Calculated properties

formula & space group & system & theory & result & experiment \\
\hline
rhombohedral KBiO$_{2}$ & R$\bar{3}$m & at 7.5 GPa & PET-OMat-S (machine-learned potential) & volume 16.4 Å³ per atom & KBiO2 (C2/c) at ambient pressure: volume = 18.92 Å³/atom (diffraction) \\
monoclinic NbWO$_{4}$ & Cm & - & PBE+D3(BJ) & lattice constant a 9.972 Å; lattice constant b 2.890 Å; lattice constant c 5.028 Å; density 7.928 g/cm³; mean distance to the nearest neighbour 2.034 Å; β of the conventional cell 99.90 ° & - \\